Calculated properties

* NaLiZrF6 in P312: PET-OMat-S (machine-learned potential) bulk modulus K 49 GPa
* Pd2S in P63/mmc: N12-SX average DOS within approximately ±0.2 eV of the Fermi level 0.341 states/eV per atom
* XeC2O4F2 in C2/m, -1.5% biaxial strain in the (100) plane: rVV10 E<sub>strained</sub> − E<sub>unstrained</sub> 0.354 meV atom⁻¹, half-trace of the in-plane stress tensor (compression negative) -0.220 GPa
* C18H12 in C2/c, at 1.5 GPa: HSE06+D3 V/N 8.6 Å^3/atom; vs measured: C18H12 (C2/c) at ambient pressure: volume 9.49 Å³/atom (125 K, diffraction)
* K<sub>2</sub>CP<sub>2</sub> in C2/m, #12: HSE E<sub>f</sub> -0.15 eV atom⁻¹
* KSbF6 in Fm-3m, +1.5% uniaxial strain along [001]: r²SCAN effective mass of electrons 1.08 m_0
* CoPt<sub>4</sub>Ni<sub>3</sub>Si<sub>4</sub> in Pm, #6: r²SCAN average DOS within approximately ±0.4 eV of the Fermi level 0.288 states/eV per atom
* Mo₂ReS₄Se₂ in P3m1: SevenNet-0 (machine-learned potential) (remark: doubtful: it includes the strain energy of another functional's geometry) E<sub>f</sub> -0.63 eV atom⁻¹